DFT results

According to WC, AuAg (space group Pm-3m) has a density of states within about 0.2 eV of the Fermi level of 0.294 states/eV per atom.
According to DFT (PBEsol), RbAuSe (space group Cmcm) (+0.8% biaxial strain in the (100) plane) has a lowest optical phonon at the zone centre (negative if imaginary) of 10.23 cm⁻¹, a mean electronic relative permittivity of 4.803 and a long-wavelength refractive index (mean over directions) of 2.192.
At the DFT (PBE) level, EuSrO2 (space group P2/m) (+2.4% uniaxial strain along [001]) shows a magnetic moment of 1.75 μB per atom.
At the PET-OMAD-S (machine-learned potential) level, trigonal tellurium (space group P3₁21) (biaxial ε_∥ = +1.5%, (101̄0) plane) shows a lowest optical phonon at the zone centre (negative if imaginary) of 69.19 cm⁻¹.
According to RPBE, CsCl-type HgCa (space group Pm3̄m) has a volume of 28.8 Å³ per atom.
At the PBEsol+SOC level, PbGe₉ (space group Imm2) shows a density of states within about 0.2 eV of the Fermi level of 0.082 states/eV per atom.
At the TPSS level, niobium phosphide (space group P6̄m2) (remark: doubtful) shows a density of states within about 0.2 eV of the Fermi level of 0.234 states/eV per atom.
According to DFT (PBEsol), Pb₃Sn₂Si₃ (space group P3m1) (pressurized to 2 GPa) has a density of states within about 0.2 eV of the Fermi level of 0.310 states/eV per atom.
Measurements on YOCl (P4/nmm) find a = 3.908, c = 6.605 Å. At the DFT (PBE) level, tetragonal yttrium oxychloride (space group P4/nmm) shows a lattice constant a of 3.909 Å, a lattice constant c of 6.757 Å, a density of 4.515 g/cm³ and a mean distance to the nearest neighbour of 2.531 Å.
According to DFT (PBEsol), Au₅Sr (space group P6/mmm) has a formation energy of -0.41 eV per atom.
According to PET-OMAD-S (machine-learned potential), Cu₃Rh (space group Cmmm) (biaxial ε_∥ = +0.75%, (001) plane) has a volume of 12.1 Å³ per atom.
At the DFT-LDA level, PtNbSi (space group F4̄3m) shows a density of states within about 0.2 eV of the Fermi level of 1.296 states/eV per atom and a mean Fermi velocity of 2.341 10⁵ m/s.
According to DFT (PBE), W3SO12 (space group Pmmm) has a volume of 12.7 Å³ per atom.
At the DFT (PBEsol) level, Al₂AgCo (space group P4/mmm) (opposite spins on successive (001) layers) shows a density of states within about 0.4 eV of the Fermi level of 0.396 states/eV per atom, a largest spin moment on one atom of 0.470 μB and an energy relative to the ferromagnetic start of -5.24 meV per Co atom.
According to DFT (PBE), Co₃Fe (space group P4/mmm) (biaxial ε_∥ = -1%, (100) plane) has a lattice constant c of 7.064 Å, a density of 8.707 g/cm³, a mean distance to the nearest neighbour of 2.470 Å, a shortest distance from Fe to its first shell of neighbours of 2.484 Å, a longest distance from Fe to its first shell of neighbours of 2.539 Å and a strain normal to the (100) plane of 0.776 %.
According to DFT (r2SCAN), TiSi4C5 (space group I-4m2) has a hole mass (harmonic mean over directions) of 0.603 m_e.
According to vdW-DF2, antifluorite magnesium germanide has a lowest optical phonon at the zone centre (negative if imaginary) of 197.2 cm⁻¹.
At the PBE0@PBE level, an isolated sheet of aluminum nitride (uniaxial ε = +0.8% along the shortest lattice translation) shows a theoretical smallest direct gap of 5.556 eV.
According to DFT (PBEsol), Sn₄Ru₆GdLa (space group P6/mmm) has a formation energy of -0.13 eV per atom.
According to DFT (PBEsol), Ni₃PdGe₂Si₂ (space group Pm) (biaxial ε_∥ = -0.5%, (001) plane) has a longest distance from Si to its first shell of neighbours of 2.717 Å and a strain normal to the (001) plane of 0.493 %.
According to DFT (PBE), SnMg₂GeO₆ (space group R3) has a formation energy of -2.13 eV per atom.
According to optB88-vdW, GeSi5N8 (space group I-4) has a theoretical band gap of 3.70 eV.
According to DFT (PBEsol), Sc2InGaO6 (space group R3) (+1.5% uniaxial strain along [1-100]) has an electron effective mass of 0.42 electron masses.
At the PET-OMat-S (machine-learned potential) level, Hg₂SSe (space group Cm) shows a volume of 28.9 Å³ per atom.